At the MACE-MPA-0 (machine-learned potential) level, ordered Sc0.5In0.5N (#12) (remark: without LO-TO splitting) shows a highest zone-center phonon frequency of 555 cm-1.
At the r2SCAN meta-GGA level, HfMoN2 (#187) (remark: without LO-TO splitting) shows a highest zone-center phonon frequency of 613 cm-1.
At the GGA-PBEsol level, LaScO3 (#194) (uniaxial [0001] strain of +3%) (remark: without LO-TO splitting) shows a highest zone-center phonon frequency of 651 cm-1.
As measured, unstrained BaZrO3 (cubic perovskite, Pm-3m) has a highest zone-centre phonon of 516 cm⁻¹ (single crystal, infrared reflectivity with Kramers-Kronig analysis). According to PET-MAD-S 1.6 (machine-learned potential), cubic BaZrO3 (Pm-3m) (+1.2% uniaxial strain along [111]) (remark: without LO-TO splitting) has a highest zone-center phonon frequency of 484 cm-1.
At the PET-MAD-S 1.6 (machine-learned potential) level, ordered Si0.5Ge0.5O2 (#109) (uniaxial [001] strain of -1%) (remark: without LO-TO splitting) shows a highest zone-center phonon frequency of 900 cm-1.
Experimentally, AlN (F-43m) has a highest zone-centre phonon of 646 cm⁻¹ (film, infrared spectroscopic ellipsometry). According to vdW-DF-C09, cubic AlN (#216) (remark: without LO-TO splitting) has a highest zone-center phonon frequency of 651 cm-1.
Measurements on NaNO3 (R-3c) find a highest zone-centre phonon of 1384 cm⁻¹ (powder, film, micro-Raman). At the DFT-LDA level, soda niter (NaNO3) (at 6 GPa) (remark: without LO-TO splitting) shows a highest zone-center phonon frequency of 1473 cm-1.
At the GFN1-xTB (tight binding) level, ordered Ga0.5Al0.5P (#115) (+1% biaxial strain parallel to (001)) (remark: without LO-TO splitting) shows a highest zone-center phonon frequency of 388 cm-1.
At the DFT-LDA level, a 2D sheet of ordered GaSe0.5S0.5 (remark: without LO-TO splitting) shows a highest zone-center phonon frequency of 346 cm-1.
At the PET-OMat-S (machine-learned potential) level, ordered Ta0.5Nb0.5Re (#12) (remark: without LO-TO splitting) shows a highest zone-center phonon frequency of 258 cm-1.
At the PET-OMAD-S (machine-learned potential) level, B2 CoGa (Pm-3m) (-1.2% uniaxial strain along [110]) (remark: without LO-TO splitting) shows a highest zone-center phonon frequency of 242 cm-1.
According to SevenNet-l3i5 (machine-learned potential), RuNiAl2 (#4) (remark: without LO-TO splitting) has a highest zone-center phonon frequency of 357 cm-1.
According to MACE-MPA-0+D3(BJ) (machine-learned potential), AsGa2N3 (Imm2) (remark: doubtful: it relaxed to a cell whose proportions differ from the given one's by over 8%; without LO-TO splitting) has a highest zone-center phonon frequency of 583 cm-1.
At the GGA-PBEsol level, ordered In0.5Ga0.5S (#31) (with the lattice vectors of InGaSe2) (remark: without LO-TO splitting) shows a highest zone-center phonon frequency of 332 cm-1.
According to MACE-MPA-0 (machine-learned potential), MgCdZn2O4 (P3m1) (remark: without LO-TO splitting) has a highest zone-center phonon frequency of 552 cm-1.
At the PET-OMAD-S+D3(BJ) (machine-learned potential) level, GaB4N3As2 (#8) (remark: without LO-TO splitting) shows a highest zone-center phonon frequency of 1306 cm-1.
At the r²SCAN+rVV10 level, α-SnO (#129) (remark: without LO-TO splitting) shows a highest zone-center phonon frequency of 481 cm-1.
At the r2SCAN meta-GGA level, Ni2CN (#123) (with the lattice vectors of V2CN) (remark: doubtful; without LO-TO splitting) shows a highest zone-center phonon frequency of 210 cm-1.
At the SevenNet-l3i5 (machine-learned potential) level, SiGeP2O (#4) (remark: without LO-TO splitting) shows a highest zone-center phonon frequency of 751 cm-1.
According to GGA-PBE, HfZr2SnO8 (#115) (remark: without LO-TO splitting) has a highest zone-center phonon frequency of 644 cm-1.
At the RPBE level, ordered InP0.5As0.5 (#115) (+3.6% shear, axes [110] and [001]) (remark: without LO-TO splitting) shows a highest zone-center phonon frequency of 275 cm-1.
At the PET-MAD-S 1.6+D3(BJ) (machine-learned potential) level, Zn2PBr (#160) (remark: without LO-TO splitting) shows a highest zone-center phonon frequency of 373 cm-1.
At the GGA-PBEsol level, a 2D sheet of GeS2 (under an in-plane biaxial strain of -0.8%) (remark: without LO-TO splitting) shows a highest zone-center phonon frequency of 470 cm-1.
According to GGA-PBE, Ca2ZrSnO6 (#123) (remark: without LO-TO splitting) has a highest zone-center phonon frequency of 789 cm-1.